Computed values

According to HISS, the Ag$_{2}$CuAl$_{2}$(10$\bar{1}$1) surface [R$\bar{3}$m] (9.9 Å thick) has an E$_{vac}$ − E$_{F}$ of 4.03 eV. At the PBEsol level, the YFe$_{4}$Ge$_{2}$(100) surface [P4$_{2}$/mnm] (7.1 Å thick) shows a ⟨d$_{NN}$⟩ of 2.365 Å, a film thickness measured between the outermost atomic centers of 6.874 Å and a separation of the closest pair of atoms of 2.234 Å. At the r2SCAN level, Ca$_{V}$ in zircon ScVO$_{4}$ (1/8 substitution) (remark: doubtful: the cell isn't fully relaxed) shows a calculated widest gap in the density of states around E$_{F}$ of 1.395 eV and a calculated energy gap between occupied and unoccupied states of 1.029 eV. Measurements on undoped ScVO4 (I41/amd) find an optical gap of 3.49 eV (77 K, lowest band of the luminescence excitation spectrum). According to HSE06, the Sr$_{2}$SbBr(11$\bar{2}$0) surface [R$\bar{3}$m] (11.9 Å thick) has a calculated direct gap E$_{g}$,dir of 1.263 eV.